Calculated properties

Q: What does PBEsol give for the (10-10) surface of LuF3 in P-3m1 (6.6 Å film)?
A: The VBM depth below vacuum is 9.0 eV.

Task: estimate the PBE result for a neutral vacant Sn site (next to 3 S and 3 Se) in a sheet of HfSn2S4Se2 (27-atom cell) (remark: doubtful).
Answer: VBM depth below vacuum 6.0 eV

Q: What does PBEsol give for a (001) film of PbTe (about 10 Å thick, with Sn for the outermost Pb)?
A: The VBM depth below vacuum is 4.3 eV.

Task: estimate the PBEsol+D3(BJ) result for the (110) surface of LaSO in Cmce (8.1 Å film).
Answer: VBM depth below vacuum 3.6 eV

Task: estimate the r2SCAN+D4 result for the (11-20) surface of Li4AgCuSb2 in R3m (6.9 Å film).
Answer: VBM depth below vacuum 3.5 eV

Q: What does HSE06 give for the (100) surface of ordered PbSe0.2Te0.8 in C2/m (19.8 Å film)?
A: The VBM depth below vacuum is 5.2 eV.

Task: estimate the PBEsol result for the (100) surface of gamma-TaNO (18.7 Å film).
Answer: VBM depth below vacuum 6.9 eV

Q: What does r²SCAN give for the (10-10) surface of HgZnS2 in P63mc (3.4 Å film)?
A: The VBM depth below vacuum is 5.6 eV.

Task: estimate the r2SCAN+rVV10 result for a two-dimensional structure of β-ZrNCl (2 layers).
Answer: VBM depth below vacuum 6.9 eV

Task: estimate the PBEsol result for the (11-20) surface of ordered AlP0.6As0.4 in R3m (7.9 Å film).
Answer: VBM depth below vacuum 5.6 eV

Task: estimate the HSE06 result for a two-dimensional structure of 3R-MoS2 in R3m (1 layer) (remark: doubtful: the step to a band edge, which was taken from another method's bands, may not hold here).
Answer: VBM depth below vacuum 6.4 eV
Measurements on MoS2 (2H monolayer, P63/mmc) find an ionisation energy of 6.02 eV (monolayer, UPS).

Task: estimate the vdW-DF result for the (110) surface of cubic AlAs (4.0 Å film).
Answer: VBM depth below vacuum 5.6 eV
Experimentally, AlAs (F-43m) has an ionisation energy of 6 eV.

Q: What does r²SCAN give for the (110) surface of rock salt CaO in Fm-3m (13.3 Å film)?
A: The VBM depth below vacuum is 3.7 eV.

Q: What does PBE+D3(BJ) give for the (11-20) surface of Cd3SSeTe in P3m1 (8.8 Å film)?
A: The VBM depth below vacuum is 5.6 eV.

Q: What does PBE+D3(BJ) give for a two-dimensional structure of Sb2Se3 in Pnma (2 layers)?
A: The VBM depth below vacuum is 5.0 eV.
Measurements on Sb2Se3 (orthorhombic, Pbnm setting, Pnma) find an ionisation energy of 5.13 eV ((100) face, XPS valence band edge and secondary electron cut-off).

Q: What does HSE06@PBE give for the (110) surface of Li2ClF in P4/mmm (9.5 Å film) (remark: doubtful: the cells may differ in a second way, such as a distortion that only some of them made, so their differences needn't come from the stated change)?
A: The VBM depth below vacuum is 8.8 eV.